Computed values

C14H24Si2 (space group C2/m), pressurized to 0.5 GPa
functional: HSE06+D3
length of lattice vector a: 13.72 angstrom
length of lattice vector b: 10.36 angstrom
cell parameter along the c axis: 5.501 angstrom
mass per unit volume: 1.105 g/cm3
mean NN distance: 1.132 angstrom
distance from carbon to the closest atom in its first coordination shell: 1.082 angstrom
experiment: C14H24Si2 (C2/m): a = 14.083, b = 10.649, c = 5.723 Å (single crystal, 173 K, single-crystal X-ray diffraction, on the paper's own axes)

Pb4SSe2Te (space group F222)
functional: PBEsol
remark: doubtful
Im(ñ) at 589 nm: 3.811

RhPd3 (space group Pmmn)
functional: PBEsol
near-E_F spin polarization: -9.89 %
polycrystalline shear modulus in the Voigt-Reuss-Hill approximation: 63.49 GPa
isotropic Young's modulus in the Voigt–Reuss–Hill (VRH) scheme: 172.9 GPa
Voigt-Reuss-Hill Poisson ratio ν_VRH: 0.362
aggregate compressional wave velocity V_P: 4.913 km s⁻¹
transverse acoustic velocity v_T in polycrystalline form: 2.286 km s⁻¹

GaAlSe3 (space group Cmc21), +1% [001] uniaxial strain
functional: BEEF-vdW
remark: doubtful: it relaxed to a cell whose proportions differ from the given one's by over 8%
cell volume per atom: 26.7 Å^3/atom

CaPbTe2 (space group P4/mmm), in the CaSnTe2 lattice
functional: PET-MAD-S 1.6 (machine-learned potential)
polycrystalline shear modulus in the Voigt-Reuss-Hill approximation: 25.17 GPa
isotropic Young's modulus in the Voigt–Reuss–Hill (VRH) scheme: 64.29 GPa
C11: 81.85 GPa
C12: 50.62 GPa
C13: 12.51 GPa
C33: 117.4 GPa

inverse perovskite Ca3SnO, biaxially strained by +1.5% in the (110) plane
functional: OFR2
cell volume per atom: 22.4 Å^3/atom
experiment: unstrained Ca3SnO (Pm-3m): volume 22.59 Å³/atom (diffraction)

Cd5SSe3Te (space group I4mm)
functional: PBEsol
calculated bandgap energy: 0.00 eV

Hg4Se3S (space group P-1)
functional: rev-vdW-DF2
formation energy per atom: -0.12 eV atom⁻¹

AuSbS2 (space group Pnma)
functional: M06-SX
calculated minimum direct band gap: 1.679 eV
median ħω of optical transitions: 4.247 eV

Zn3STe2 (space group C222), P2 atomic arrangement
functional: PET-OMat-S (machine-learned potential)
E − E(C222 ordering): -0.009 meV/atom

LiLaTe2 (space group R-3m)
functional: PBEsol
length of lattice vector a: 4.496 angstrom
cell parameter along the c axis: 20.77 angstrom
mass per unit volume: 5.495 g/cm3
mean NN distance: 3.090 angstrom

Ni2PdAgIn2 (space group Amm2)
functional: r2SCAN
formation energy per atom: -0.07 eV atom⁻¹

CoVRhSe4 (space group Cm)
functional: PBEsol
N(E) within ~0.2 eV of E_F: 0.665 states/eV per atom
near-E_F spin polarization: -1.84 %
maximum local spin moment: 0.529 μ_B

B11 TiAg (space group P4/nmm), +1.6% uniaxial strain along [110], other dimensions held
functional: r2SCAN
remark: doubtful
mean Fermi speed: 4.213 10⁵ m/s

MnCo7 (space group P-6m2)
functional: LDA
remark: doubtful
minimum optical phonon frequency ω_min at the Γ point (imaginary modes negative): 142.7 cm-1

AuSnSb (space group P3m1)
functional: PBEsol
N(E) within ~0.2 eV of E_F: 0.437 states/eV per atom
mean Fermi speed: 11.14 10⁵ m/s
polycrystalline shear modulus in the Voigt-Reuss-Hill approximation: 16.14 GPa
isotropic Young's modulus in the Voigt–Reuss–Hill (VRH) scheme: 44.59 GPa
Voigt-Reuss-Hill Poisson ratio ν_VRH: 0.382
aggregate compressional wave velocity V_P: 2.917 km s⁻¹